Computed values

GdAlO3 perovskite (space group Pnma)
functional: DFT-r2SCAN
volume: 10.4 Å³ per atom
lab value: volume = 10.38 Å³/atom (295 K, diffraction)

Co4O9Sr4 (space group P2/m)
functional: r²SCAN+U
theoretical least direct gap: 1.16 eV

Bi2MgMnTi4 (space group I4/mcm)
functional: DFT-r2SCAN
volume: 19.3 Å³ per atom

NiO4PRb (space group Pna21)
functional: r²SCAN+U
volume: 14.8 Å³ per atom

Pd2S4Si (space group P4/nmm)
functional: r²SCAN+rVV10
volume: 22.2 Å³ per atom

Cr3Fe2O8Zn (space group R-3m)
functional: DFT-r2SCAN
largest atomic moment: 3.47 μB
magnetisation: 0.00 T
size of the spin polarisation at Fermi level: 100 %
lead of parallel spins over the best other order: -107 meV per magnetic atom

FeHO4V (space group P21/c)
functional: r²SCAN+U
net moment: 0.00 μB per atom

NaSe (space group P63/mmc)
functional: DFT-HSE06
theoretical band gap: 1.48 eV

HgO2Tl2 (space group Pnnm)
functional: rev-vdW-DF2
volume: 22.5 Å³ per atom

Ba2Bi3CaK3 (space group Imm2)
functional: DFT-PBE
theoretical band gap: 0.65 eV

FeNi2O6Sb (space group R3)
functional: r²SCAN+U
energy of formation: -1.50 eV per atom

LiPb6Pr (space group P63/mmc)
functional: DFT-r2SCAN
energy of formation: -0.30 eV per atom